Simulation summary

compound  symmetry  theory  remark  E_f [eV atom⁻¹]  experiment
Rb2TlInO4  #10  r²SCAN  -  -1.43  -
ScCu5  F-43m  RPA@r²SCAN  -  -0.16  -
Cu2CdGeSe2Te2  C2  GGA-PBEsol  -  -0.21  -
MgZrPdAl  F-43m  rev-vdW-DF2  -  -0.49  -
NaLiAgP  F-43m  PBEsol+D3(BJ)  -  -0.35  -
TiIrCu  I4mm  HSE  doubtful: it includes the strain energy of another functional's geometry  -0.61  -
Cu4TaNb3O12  #5  MACE-MPA-0 (machine-learned potential)  -  -2.10  -
Nb2InB2  Cmmm  GGA-PBEsol  -  -0.45  -
Mo3RhAl4  #65  r²SCAN  -  -0.34  -
MgLi2SiSe4  #121  SCAN  -  -1.12  -
InCuSnS3  P21/m  GGA-PBEsol  -  -0.42  -
Al5NAs4  #44  r²SCAN  -  -0.65  -
K2CaCdSb2  #115  r²SCAN+rVV10+SOC  -  -0.78  -
NiAs-type MgSe  P63/mmc  GGA-PBEsol  -  -1.25  MgSe (Fm-3m): formation enthalpy -293 kJ/mol (powder, tabulated experimental enthalpy)
CaCdSn2O6  #44  r²SCAN+D3(BJ)  -  -2.10  -
Sr2CaInO  #123  r²SCAN  -  -1.50  -